K6InTe4Cl (P63mc): theory against experiment

Volume: calculated: r2SCAN+rVV10 36.5 Å³/atom | measured: 36.84 Å³/atom (298 K, diffraction)
Lattice constant a: calculated: r2SCAN meta-GGA 11.38 Å | measured: 11.288 Å (298 K, diffraction)
Lattice constant c: calculated: r2SCAN meta-GGA 8.079 Å | measured: 8.013 Å (298 K, diffraction)